{"compound": "beta-PbO", "space_group": "No. 57", "measured": "band gap = 2.7 eV (at an unstated temperature)", "method": "rVV10", "calculated energy band gap [eV]": 1.8}
{"compound": "K3NaMoWO8", "space_group": "No. 156", "system": "uniaxially strained by +0.5% along [11-20]", "method": "r2SCAN+D3(BJ)-ATM", "calculated energy band gap [eV]": 5.0}